| Crystal | Symmetry | Case | Functional | Remark | Result | experiment |
|---|---|---|---|---|---|---|
| CaMgTl2BrCl5 | P1 | - | r²SCAN | doubtful | electron band mass 0.47 m_e | - |
| Ca2Nb2O7 | Cmc21 | - | HSE | - | softest optical mode frequency at q = 0 (negative if unstable) 59.15 cm-1 | - |
| tetragonal Sc₄Ru | I4/m, no. 87 | - | WC | - | DOS within ~0.2 eV of EF 1.128 states/eV per atom | - |
| tetragonal MoRh₆Sn | P4/mmm, no. 123 | - | GGA-PBEsol | without LO-TO splitting | highest optical phonon frequency at Γ 243 cm-1 | - |
| tetragonal B₄NPAs₂ | P4̄m2, no. 115 | - | GGA-PBEsol | - | atomic volume 11 Å3/atom | - |
| monoclinic OsRuAs₄ | P2/m, no. 10 | - | r2SCANh | - | calculated lowest direct bandgap 1.537 eV | - |
| Ba2NiSi3 | Pmm2 | - | r2SCAN+rVV10 | - | DOS within ~0.2 eV of EF 0.552 states/eV per atom | - |
| zinc(II) selenide (ZnSe) | - | +2% biaxial strain in the (110) plane | HSE | - | calculated energy gap 2.2 eV | unstrained ZnSe (F-43m): band gap 2.82 eV |
| hexagonal MgSn | P6̄m2, no. 187 | on the lattice of InSn | HSE | - | DOS within ~0.2 eV of EF 0.412 states/eV per atom | - |
| HfAuAg2 | I4/mmm | - | MS-B86bl | - | heat of formation -0.2 eV/atom | - |
| tetragonal cadmium diarsenide (CdAs₂) | I4₁22, no. 98 | -2.25% uniaxial strain along [110] | DD-r2SCANH | - | calculated energy gap 0.9 eV | unstrained CdAs2 (I4122): band gap 1.0 eV (approximate value, crystalline) |
| orthorhombic Ru₃CoNi₂ | Pmmm, no. 47 | - | r²SCAN | - | magnetization M 0.5 μ_B/atom | - |
| wurtzite magnesium selenide | P6₃mc, no. 186 | - | MACE-MPA-0+D3(BJ) (machine-learned potential) | - | heat of formation -1.3 eV/atom | MgSe (phase not stated): formation enthalpy -272.9 kJ/mol |
| CTiV | P3m1 | 1 + 1 superlattice | GGA-PBEsol | - | calculated energy gap 0.0 eV | - |
| trigonal Si₃C | P3̄m1, no. 164 | +2% uniaxial strain along [11-20] | CHGNet 0.3.0 (machine-learned potential) | doubtful: it relaxed to a cell whose proportions differ from the given one's by over 8% | atomic volume 14 Å3/atom | - |
| tetragonal CaZnGa₂Al | I4̄m2, no. 119 | +3% biaxial strain in the (001) plane | BLYP | - | DOS within ~0.2 eV of EF 0.302 states/eV per atom; average in-plane stress (tensile positive) 2.458 GPa | - |
| TiSe2 | Pbcn | - | HSE | - | calculated energy gap 0.6 eV | TiSe2 (1T, normal state (1x1x1), P-3m1): band gap 0.08 eV (300 K, ARPES) |
| cubic ZrIrPdAl | F4̄3m, no. 216 | - | HSE03 | - | DOS within ~0.2 eV of EF 0.455 states/eV per atom; mean Fermi velocity ⟨vF⟩ 5.632 10⁵ m/s | - |
| tetragonal GdIr₂Ga₂ | I4/mmm, no. 139 | +1% uniaxial strain along [001] | MS-B86bl | - | magnetization M 1.4 μ_B/atom | - |
| In4Te2SeS | R3m | - | LDA | - | heat of formation -0.4 eV/atom | - |
| hexagonal BaBi | P6̄m2, no. 187 | - | GGA-PBEsol | - | isotropic shear modulus μ (Hill approximation) 13.51 GPa; VRH-averaged elastic modulus E 34.93 GPa; elastic constant C11 44.66 GPa; elastic constant C12 27.36 GPa; elastic constant C13 13.90 GPa; elastic constant C33 53.57 GPa | - |
| tetragonal MgCd₂Hg₂Se₅ | I4̄m2, no. 119 | - | r²SCAN | - | electron band mass 0.07 m_e | - |
| cubic tungsten triselenide (WSe₃) | Pm3̄m, no. 221 | +0.8% biaxial strain in the (001) plane | GFN1-xTB (tight binding) | - | total energy per atom referenced to zero strain 2.429 meV atom⁻¹; average in-plane stress (tensile positive) 1.602 GPa | - |
| orthorhombic CsBi₂F₇ | Cmmm, no. 65 | +1.5% uniaxial strain along [001] | HSE | - | softest optical mode frequency at q = 0 (negative if unstable) -125.5 cm-1 | - |